Calculated properties

| formula | symmetry | functional | result | lab value |
|---|---|---|---|---|
| K₂InUBr₆ | C2/m | hybrid DFT (HSE06) | max abs(m) in U atomic spheres 2.78 μB | - |
| Ba₆YCu₃O₁₁ | Cm | hybrid DFT (HSE06) | max abs(m) in Cu atomic spheres 0.60 μB; max abs(m) in O atomic spheres 0.20 μB | - |
| CsK2TiBr6 | P1 | hybrid DFT (HSE06) | max abs(m) in Ti atomic spheres 0.88 μB | - |
| CoFeCl4 | P-42c | hybrid DFT (HSE06) | max abs(m) in Fe atomic spheres 3.49 μB; max abs(m) in Co atomic spheres 2.59 μB | - |
| CsFeIrO₆ | P312 | hybrid DFT (HSE06) | max abs(m) in Fe atomic spheres 3.92 μB; max abs(m) in Ir atomic spheres 0.35 μB | - |
| FrCuFeF6 | P1 | hybrid DFT (HSE06) | max abs(m) in Fe atomic spheres 4.10 μB; max abs(m) in Cu atomic spheres 0.83 μB; max abs(m) in F atomic spheres 0.12 μB | - |
| CuTi₂O₅ | C2/c | hybrid DFT (HSE06) | max abs(m) in Cu atomic spheres 0.76 μB | - |
| 2H-AgNiO₂ | P6₃/mmc | hybrid DFT (HSE06) | max abs(m) in Ni atomic spheres 1.24 μB; max abs(m) in O atomic spheres 0.12 μB | AgNiO2 (2H hexagonal, charge-ordered sqrt3 x sqrt3 cell, P6322): ordered moment 1.522 μB (for Ni, 4 K, neutron powder diffraction) |